First-principles data

When UO2 (Fm-3m) is measured, the volume is 13.63 Å³/atom (diffraction). r²SCAN predicts that UO₂ [Fm3̄m, cubic] has a cell volume per atom of 14 Å³ per atom.

r²SCAN gives Na₃ZrF₇ [Cm, monoclinic] (nonmagnetic calculation) a cell volume per atom of 14 Å³ per atom.

r²SCAN predicts that LiDy₆S₈ [Fm3̄m, cubic] has a cell volume per atom of 22 Å³ per atom.

r²SCAN gives Pd₃CuH₂ [Cmmm, orthorhombic] a cell volume per atom of 10 Å³ per atom.